Computed values

In experiments on LuO4Ta (M'-type fergusonite, P2/a, P2/c), the electronic permittivity is 4.18 (ceramic, 300 K, infrared reflectivity fit). At the DFT (r2SCAN) level, tetragonal LuO<sub>4</sub>Ta in #88 shows an optical dielectric constant of 4.36, a lowest zone-center optical phonon frequency of 81 cm-1, a highest zone-centre phonon wavenumber with the longitudinal-optical (LO) correction of 811 cm-1 and a mean infrared-active phonon frequency of 148 cm-1.